DFT results

GW (G₀W₀@PBE) predicts that zinc-blende ZnO (+1% biaxial strain in the (111) plane) has a theoretical smallest direct gap of 1.759 eV. As measured, unstrained ZnO (zinc blende, F-43m) has a band gap of 3.27 eV.
DFT-PBEsol gives RuCoAl2 in P4/mmm, No. 123 a bulk modulus of 204 GPa.
MACE-MPA-0 (machine-learned potential) predicts that Sc2GaN3 in Immm, No. 71 has a volume of 10.9 Å³ per atom.
B3LYP gives zinc-blende AlP in F-43m, No. 216 (-2% biaxial strain in the (001) plane) a theoretical band gap of 2.91 eV. When unstrained AlP (F-43m) is measured, the band gap is 2.45 eV (300 K).
r2SCAN+rVV10 predicts that CdPb2S2Se in I4/mmm, No. 139 has a theoretical smallest direct gap of 1.237 eV.
DFT-PBEsol gives CrB-type NbB an electron-phonon coupling constant λ of 0.231 and an electrons' mean free path at 300 K of 17.04 nm.
SevenNet-0 (machine-learned potential) gives antifluorite Rb2Se (-0.75% biaxial strain in the (001) plane) an energy relative to the unstrained cell of 0.406 meV/atom and a mean in-plane stress, positive in tension of -0.195 GPa.
GW (G₀W₀@PBE) gives ordered Si0.5Ge0.5 in P-6m2, No. 187 a theoretical smallest direct gap of 1.105 eV.
DFT-r2SCAN predicts that SrZn5 in P6/mmm has a density of states within about 0.2 eV of the Fermi level of 0.352 states/eV per atom.
DFT-PBEsol gives SnSi2 in I41/amd, No. 141 a formation energy of 0.20 eV per atom.
AM05 predicts that wurtzite InN in P63mc, No. 186 (at 3 GPa) has a volume of 15.2 Å³ per atom. In the lab, InN (P63mc) at ambient pressure shows a volume of 15.39 Å³/atom (diffraction).
DFT-PBEsol predicts that B1 CaS has a lattice constant a of 5.632 Å, a density of 2.683 g/cm³, a mean distance to the nearest neighbour of 2.816 Å, a shortest distance from Ca to its first shell of neighbours of 2.816 Å and a longest distance from Ca to its first shell of neighbours of 2.816 Å. Experiment gives it a = 5.697 Å and a density of 2.602 g/cm³ (oldhamite, X-ray).
DFT-PBEsol predicts that TaNbC in P3m1, No. 156 has an elastic constant C33 of 483.8 GPa, an elastic constant C44 of 107.4 GPa, a Drude plasma energy (mean over directions) of 2.999 eV, a Drude plasma energy (in the basal plane) of 2.904 eV, a Drude plasma energy (along c) of 3.181 eV and a resistivity times mean free path, ρλ (mean over directions) of 26.95 10⁻¹⁶ Ω m².
DFT-PBE gives VNbCN in Pmm2 (on the lattice of TaNbCN) a density of states within about 0.2 eV of the Fermi level of 0.833 states/eV per atom and a mean Fermi velocity of 2.303 10⁵ m/s.
DFT (LDA) gives delafossite CuInO2 (at 1.5 GPa) a lowest optical phonon at the zone centre (negative if imaginary) of 121.5 cm⁻¹.
SevenNet-l3i5 (machine-learned potential) predicts that RbS3Cl in R3m has an elastic constant C11 of -11.40 GPa, an elastic constant C12 of 34.64 GPa, an elastic constant C13 of 9.08 GPa, an elastic constant C33 of 22.68 GPa and an elastic constant C44 of -0.93 GPa.